First-principles data

Formula & Symmetry & Case & Method & Remark & Result & experiment \\
\hline
PdPtGe2 & Pmn21 & - & MACE-MPA-0 (machine-learned potential) & - & bulk modulus B 129 GPa & - \\
FeCu3 & P4/mmm, no. 123 & +2.4% biaxial strain parallel to (001) & EAM (force field) & doubtful & strain energy per atom 2.592 meV/atom; avg. in-plane stress (+ = tension) 1.197 GPa & - \\
IrO2 & Pa-3, no. 205 & - & SevenNet-l3i5 (machine-learned potential) & - & average volume per atom 10 Å3/atom & IrO2 (P42/mnm): volume 10.68 Å³/atom (diffraction) \\
GeBi3SbS7 & P3m1, no. 156 & - & rev-vdW-DF2 & - & formation energy -0.4 eV/atom & - \\
L12 Pd3Au & Pm-3m, no. 221 & -2% biaxial strain parallel to (110) & PBEsol & without LO-TO splitting & ω_max(Γ) 225 cm^-1 & - \\
diamond cubic Si & Fd-3m & - & HSE06@PBE & - & theoretical bandgap energy 1.1 eV & band gap 1.12 eV (adamantine, 300 K) \\
LiBr & P6_3/mmc, no. 194 & -3% (10-10) biaxial strain, out-of-plane dimension fixed & GW (G0W0@PBE) & - & theoretical min. direct gap 7.245 eV & unstrained LiBr (Fm-3m): optical gap 7.2 eV (lowest absorption peak) \\
tetragonal WO3 & P4/nmm, no. 129 & -2% biaxial strain parallel to (001) & PBE & - & average volume per atom 14 Å3/atom & unstrained WO3 (P4/nmm): volume 13.83 Å³/atom (diffraction) \\
MgSiO3 & Imm2, no. 44 & initial space group Cm & MS2 & - & formation energy -2.8 eV/atom & MgSiO3 (enstatite, Pbca): formation enthalpy -1547.8 kJ/mol, or -3.2084 eV/atom (298 K) \\
Ni2NH & P-4m2, no. 115 & - & revTPSS & doubtful: it includes the strain energy of another functional's geometry & formation energy 0.3 eV/atom & - \\
AlB4N4P & R3m, no. 160 & -0.75% biaxial strain parallel to (0001) & PBE & - & average volume per atom 8 Å3/atom & - \\
ordered Ta0.5Nb0.5N & P-6m2, no. 187 & - & PET-MAD-S 1.6 (machine-learned potential) & - & elastic constant C44 212.0 GPa & - \\
ordered CoGa0.5Al0.5 & P4/mmm, no. 123 & +1.6% (100) biaxial strain, out-of-plane dimension fixed & WC & - & theoretical bandgap energy 0.0 eV & - \\
PtSe & F-43m, no. 216 & - & PBEsol & - & calculated density 10.28 g/cm^3; average nearest-neighbour interatomic distance 2.432 Å; unit-cell parameter a 5.616 Å; closest interatomic contact involving platinum 2.432 Å & - \\
Ga2MoO6 & P4_2/mnm, no. 136 & - & r²SCAN & - & electron effective mass 0.69 mₑ & - \\
beta-Co & - & - & PBEsol & - & density of states within about 0.2 eV of the Fermi energy 1.148 states/eV per atom; average electron speed at the Fermi level 3.727 10⁵ m/s; spin polarisation in the vicinity of the Fermi level -73.55 %; shear modulus (VRH average) 118.2 GPa; VRH Young's modulus 306.0 GPa; elastic constant C11 341.8 GPa & Young's modulus 199.7 GPa (β (fcc), 298 K), C11 225 GPa (298 K); Co (P63/mmc): shear modulus 80 GPa (298 K) \\
ordered Sc0.8Ga0.2N & R-3m, no. 166 & - & WC & doubtful: it includes the strain energy of another functional's geometry & formation energy -1.7 eV/atom & - \\
Ti2Mo2CN & Cmmm, no. 65 & - & PBEsol & - & formation energy -0.8 eV/atom & - \\
Ba4PbSn5O15 & P4/mmm & - & PBEsol & - & electron effective mass 0.19 mₑ & - \\
1T-SnSe2 & P-3m1 & - & GW (G0W0@PBE) & doubtful: the step to a band edge, which was taken from another method's bands, may not hold here & theoretical min. direct gap 0.937 eV & smallest direct gap 1.62 eV (CdI2 type (C6), direct transition, optical absorption) \\
AsSbSeTe2 & R3m, no. 160 & - & r²SCAN+rVV10 & doubtful & harmonic average of the effective mass of holes over crystal directions 0.378 mₑ & - \\
Hf2ZrWN4 & P2/m, no. 10 & - & PW91 & - & density of states within about 0.2 eV of the Fermi energy 0.296 states/eV per atom & - \\
rutile TiO2 & P4_2/mnm, no. 136 & +3% biaxial strain parallel to (110) & PBEsol & - & strain energy per atom 32.56 meV/atom; avg. in-plane stress (+ = tension) 15.74 GPa & - \\
cubic LaAlO3 & Pm-3m & -1.6% uniaxial strain along [111] & PW91 & - & strain energy per atom 3.325 meV/atom; uniaxial stress (tension positive) -5.988 GPa & - \\